Calculated properties

| crystal | symmetry | case | experimental value | theory | result |
|---|---|---|---|---|---|
| Ba3GaN3 | C2/m | - | - | r²SCAN | net spin moment 0.0 Bohr magnetons per atom |
| Li5Ta6Se12 | Cm | - | - | r²SCAN | volume 20 A^3/atom |
| FeN | F-43m | - | - | r²SCAN | net spin moment 0.0 Bohr magnetons per atom |
| Na2Tb3Mg2B4 | P-3m1 | - | - | r²SCAN+rVV10 | ρ 4.77 g cm⁻³; energy relative to competing phases 58 meV/atom; DOS at the Fermi level 0.51 per eV per atom |
| Sc2Ni2In | Immm | - | - | r²SCAN | ρ 6.25 g cm⁻³; energy relative to competing phases 44 meV/atom; E_coh 4.45 eV/atom; DOS at the Fermi level 0.63 per eV per atom |
| α-BiB3O6 | - | - | band gap = 4.55 eV (single crystal), density = 4.896 g/cm³ | HSE06 | computed lowest direct bandgap 5.80 eV; computed SOC-corrected band gap 4.93 eV; ρ 4.72 g cm⁻³; energy relative to competing phases -3 meV/atom |
| CdInGaS4 | I-4 | - | - | r²SCAN+rVV10 | net spin moment 0.0 Bohr magnetons per atom |
| Li3Ti3V5Co8Si8 | R3m | - | - | r²SCAN | compression modulus 188 GPa |
| NaSr5GeSe5 | Cm | - | - | r²SCAN | G-modulus 18 GPa; elastic modulus 47 GPa |
| CuV2O5 | P1 | neutral O-site vacancy | - | r²SCAN | vacancy formation energy of the most electronegative element 3.40 eV; change in total supercell magnetisation on introducing a vacancy 2 μB |
| Mn3Ge | I4mm | - | Mn3Ge (hexagonal, P63/mmc): bulk modulus = 66 GPa (resonant ultrasound spectroscopy) | r²SCAN | compression modulus 85 GPa |
| GeTeO5 | P21/c | - | - | r²SCAN+rVV10, averaged at 300 K | average hole effective mass 4.48 m_0 |